Computed values

CoNiAl2 (space group Cmcm), under biaxial strain of +2% in the (001) plane, other dimensions fixed; MACE-MPA-0 (machine-learned potential); energy relative to the unstrained cell 11.60 meV/atom; mean in-plane stress, positive in tension 7.386 GPa
K2NaCrF6 (space group Fm-3m); DFT-PBE; density 2.992 g/cm³; mean distance to the nearest neighbour 2.175 Å; lattice constant a 8.402 Å; mean distance from the Cr site to its 6 nearest neighbours 1.932 Å [measured: a = 8.266 Å (elpasolite, X-ray diffraction)]
InS (space group P-6m2); DFT (LDA); computed band gap 0.48 eV [measured: InS (Pnnm): band gap 1.9 eV (single crystal, 300 K, optical measurements)]
Zr4Co7Ge6 (space group Im-3m); DFT-PBE; density of states within about 0.4 eV of the Fermi level 0.546 states/eV per atom